Calculated properties

crystal, space group, case, expt., functional, calculated Eg (direct) [eV]
Cs3Bi2Br9, P-3m1, -, optical gap 2.84 eV (spectroscopic ellipsometry), hybrid DFT (HSE06), 3.32
kesterite Cu2ZnGeSe4, -, -, "band gap 1.38 eV (powder, diffuse reflectance)", B3LYP, 1.17
RbPb2Br5, I4/mcm, at the r2SCAN+rVV10 geometry, optical gap 3.47 eV (polarized optical absorption edge), DD-RSH-CAM with spin-orbit coupling, 4.17
carlinite (Tl2S), -, -, "band gap 1.12 eV (anti-CdI2-type superstructure, optical absorption)", r2SCAN+D3, 1.32
CsNbB2O6, Pmn21, at the r2SCAN geometry, -, QSGW, 7.53
chalcopyrite MgSiP2, -, -, "band gap 2.34 eV (chalcopyrite, UV-vis-NIR transmittance)", AM05, 1.23
rock salt LiH, -, at the r2SCAN geometry, -, r2SCAN0, 5.09
LiEuPSe4, Ama2, -, optical gap 2.0 eV (at an unstated temperature), vdW-DF-cx, 0.07